Simulation summary

La₂RhAl₄Ge₂ (I4/mmm) was studied in r2SCAN, where its volume equals 20.9 Å³ per atom.
Ti₂NbRu₃ (P4/mmm) was studied in PBEsol, where its volume equals 14.5 Å³ per atom.
Within PET-OMat-S (machine-learned potential), UWB₄ (Cmmm) is found to have a volume of 10.5 Å³ per atom.
Within r2SCAN, CdAl₄SbAsP₂Se (Pm) is found to have a volume of 24.0 Å³ per atom.
Within PBEsol, plutonium oxybromide (P4/nmm) is found to have a volume of 20.0 Å³ per atom. When it is measured, the volume is 20.41 Å³/atom (diffraction).
HfTi₂Ir₂PdZnIn₂ (Amm2) was studied in PET-MAD-S 1.6 (machine-learned potential), where its volume equals 17.0 Å³ per atom.
Fe2Ge (I4/mmm) was studied in r2SCAN, where its volume equals 12.7 Å³ per atom.
Nb₂Mo₂S₃Se₅ (Cm) was studied in r²SCAN+rVV10, where its volume equals 20.3 Å³ per atom.
Ca₂ScSbO₆ (Fm3̄m) was studied in r²SCAN-L, where its volume equals 12.7 Å³ per atom.
HgZn4STe4 (R3m) was studied in Stillinger-Weber (force field), where its volume equals 27.3 Å³ per atom.
Within PET-OMAD-S (machine-learned potential), Rh2Si (Pnma) is found to have a volume of 12.9 Å³ per atom.
Cd₄TeSe₂S (Cm) was studied in HSE06, where its volume equals 29.6 Å³ per atom.